Crystal	Symmetry	System	Method	Remark	Result	measured
orthorhombic GeNiPdSi	Pmn21	-0.5% biaxial strain in the (100) plane	revPBE	-	mean atomic volume 14.7 Å3/atom	-
orthorhombic CoFe2Pt	Pmmm	-	WC	doubtful: it includes the strain energy of another functional's geometry	formation enthalpy -0.05 eV per atom	-
monoclinic MoSi6TaTi	P2	-	PET-MAD-S 1.6 (machine-learned potential)	-	polycrystalline shear modulus in the Voigt-Reuss-Hill approximation 143.2 GPa; E_VRH 335.4 GPa; Poisson's ratio (Hill) 0.171; polycrystalline P-wave velocity 7.376 km/s; polycrystalline transverse sound velocity 4.647 km/s; θ_D from the mean sound velocity 636.0 K	-
rhombohedral Cr2Hf2N5Nb	R3m	-3% biaxial strain in the (0001) plane	LDA	doubtful	density of states within about 0.2 eV of the Fermi energy 0.559 states/eV per atom; spin polarization near the Fermi level 35.97 %; energy relative to the unstrained structure 28.57 meV/atom	-
tetragonal AgTi2	I4/mmm	at 1.5 GPa	r²SCAN	-	density of states within about 0.2 eV of the Fermi energy 0.617 states/eV per atom; mean magnitude of the group velocity on the Fermi surface 3.656 10⁵ m/s	-
MgCdSn2O6	R3	at 4 GPa	MS2	-	calculated smallest direct gap 2.055 eV	-
orthorhombic HfO8Si2Zr	Amm2	-	PBE+D3(BJ)	-	hole effective mass (harmonic mean over directions) 1.409 m0	-
tetragonal Cd2S2SeZn	I-4m2	+1% biaxial strain in the (001) plane	r²SCAN	-	mean atomic volume 24.4 Å3/atom	-
tetragonal FeGa2Te4	P-42m	-	MACE-MPA-0 (machine-learned potential)	-	polycrystalline shear modulus in the Voigt-Reuss-Hill approximation 17.83 GPa; E_VRH 45.53 GPa; elastic stiffness c11 49.90 GPa; elastic stiffness c12 26.22 GPa; elastic stiffness c13 27.00 GPa; elastic stiffness c33 45.73 GPa	-
monoclinic Cu3Ni2	C2/m	-2% biaxial strain in the (001) plane	PBE	-	unit-cell edge length a 7.807 Å; lattice parameter b 3.523 Å; lattice parameter c 5.605 Å; density ρ 9.057 g/cm³; average nearest-neighbor distance 2.475 Å; shortest Cu nearest-neighbour distance 2.481 Å	-
Pb8Cd2S5Te5	Cm	-2% uniaxial strain along [100]	SevenNet-0 (machine-learned potential)	-	energy relative to the unstrained structure 0.741 meV/atom; applied uniaxial stress (σ > 0 for tension) -0.881 GPa	-
orthorhombic MoSe4W	Pmmn	-4.5% uniaxial strain along [001]	r²SCAN+D3(BJ)-ATM	-	frequency of the lowest Γ-point optical mode (negative values denote imaginary frequencies) 21.07 cm^-1	-
orthorhombic Ni2W3	Immm	on the lattice of Fe3Ni2	PBE	-	average nearest-neighbor distance 2.422 Å; mean distance d_avg of the 12 nearest atoms from the W site 2.591 Å	-
rhombohedral FeMnO3	R3c	at 3 GPa	PBEsol	-	mean atomic volume 9.3 Å3/atom	-
tetragonal O6Sc2TiY	P4/mmm	-	MACE-MPA-0 (machine-learned potential)	-	formation enthalpy -2.69 eV per atom	-
trigonal CSi3	P3m1	+2.4% biaxial strain in the (0001) plane, other dimensions held	MACE-MPA-0 (machine-learned potential)	-	energy relative to the unstrained structure 7.463 meV/atom; ⟨σ_∥⟩ (tension positive) 3.255 GPa	-
trigonal BrSbZn2	P3m1	+3% uniaxial strain along [1-100]	PBE+D3(BJ)	-	density of states within about 0.2 eV of the Fermi energy 0.118 states/eV per atom; energy relative to the unstrained structure -1.207 meV/atom; applied uniaxial stress (σ > 0 for tension) -0.009 GPa	-
cubic lanthanum oxide	Ia-3	+2.4% biaxial strain in the (111) plane	r²SCAN	-	static k value 19.0	La2O3 (Ia-3): static permittivity 17 (film, electrical measurement)
tetragonal CdPbS2	P4/mmm	on the lattice of PbCdSe2	PBEsol	-	average nearest-neighbor distance 2.932 Å; mean distance d_avg of the 6 nearest atoms from the S site 2.939 Å	-
tetragonal GeS4Si	I-4	-	PBE	-	unit-cell edge length a 5.733 Å; lattice parameter c 8.892 Å; density ρ 2.602 g/cm³; average nearest-neighbor distance 2.167 Å; shortest S nearest-neighbour distance 2.148 Å; maximum distance from S to its first-shell neighbors 2.260 Å	-
hexagonal boron nitride	P63/mmc	+2% biaxial strain in the (0001) plane, other dimensions held	vdW-DF-cx	-	frequency of the lowest Γ-point optical mode (negative values denote imaginary frequencies) 47.66 cm^-1	-
WMo3S8	P-6m2	-	PBE+D3(BJ)	-	hole effective mass (harmonic mean over directions) 0.718 m0; polycrystalline shear modulus in the Voigt-Reuss-Hill approximation 46.05 GPa; E_VRH 110.9 GPa; elastic stiffness c11 236.5 GPa; elastic stiffness c12 54.58 GPa	-
LiAgGa2	Fm-3m	-	PBEsol	-	frequency of the lowest Γ-point optical mode (negative values denote imaginary frequencies) 123.4 cm^-1	-
triclinic La3NbO14TaY3	P1	+1.6% biaxial strain in the (001) plane, other dimensions held	SCAN	-	hole effective mass (harmonic mean over directions) 2.010 m0	-